First-principles data

CSi (#65) (at 9 GPa) was studied in BEEF-vdW (remark: doubtful: the k-mesh, or the interpolation on it, may be too coarse; without LO-TO splitting), where its maximum zone-center phonon frequency (no LO-TO splitting) equals 1454 1/cm. As measured, CSi (3-layer polytype, F-43m) at ambient pressure has a highest zone-centre phonon of 795 cm⁻¹ (Raman).

Within DFT-PBEsol, F3Li3MoO3 (#146) (+2% biaxial strain in the (0001) plane) is found to have a softest optical mode frequency at q = 0 (negative if unstable) of 145.7 1/cm, an average high-frequency dielectric constant of 2.955, a zero-frequency electronic refractive index (directional average) of 1.719 and a signed birefringence (nε − nω) of -0.133.

Within DFT (LDA), AgKO2 (#63) is found to have an average high-frequency dielectric constant of 4.119 and a zero-frequency electronic refractive index (directional average) of 2.030.

Within DFT-PBEsol, CsLiTe (#129) is found to have an orientationally averaged effective hole mass (harmonic average) of 0.699 mₑ, a GH of 9.76 GPa, an E_VRH of 24.66 GPa, an elastic modulus C11 of 33.58 GPa and an elastic modulus C12 of 8.15 GPa.

NbScV4 (#216) was studied in WC (remark: doubtful: the average over energy may be far from the value at the Fermi level itself, and can even change the other way), where its DOS within ~0.2 eV of EF equals 2.061 states/eV per atom.

Within G0W0+BSE, Sc2Ti2O7 (C2/m) is found to have a binding energy of the first direct exciton of 1.153 eV, an optical gap (lowest bright exciton) of 4.875 eV and a refractive index at 589 nm including excitonic effects of 2.134.

In3Al2P4Sb (Imm2) was studied in r²SCAN+D3(BJ), where its orientationally averaged effective hole mass (harmonic average) equals 0.358 mₑ.

Within DFT-PBEsol, HfS2Se2Sn (#44) is found to have a GH of 20.79 GPa, an E_VRH of 52.26 GPa, a Poisson's ratio νH in the Hill approximation of 0.257, a vL (polycrystal) of 3.284 km/s, an isotropic aggregate VS of 1.879 km/s and a Debye temperature from elastic wave velocities of 214.3 K.

Within DFT-r2SCAN, As2Mo (#12) is found to have a lattice constant a of 9.071 angstrom, a unit-cell parameter b of 3.325 angstrom, a cell length c of 7.740 angstrom, a mass density of 8.023 g cm⁻³, a mean nearest-neighbour distance of 2.544 angstrom and a ∠(a, c) of the conventional cell of 119.4 degrees. Experiment gives it a = 9.064, b = 3.295, c = 7.715 Å (on the paper's own axes).

Within HSE12s, Sc3GaN (P63/mmc) is found to have a DOS within ~0.2 eV of EF of 0.707 states/eV per atom.

Within GAM, AlLa (#221) (on the lattice of YAl) is found to have a calculated band gap Eg of 0.00 eV. Experiment gives unstrained AlLa (Cmcm) a band gap of 0 eV (a metal, no gap).

In4AlN4Sb (R3m) was studied in PET-MAD-S 1.6 (machine-learned potential) (remark: without LO-TO splitting), where its maximum zone-center phonon frequency (no LO-TO splitting) equals 755 1/cm.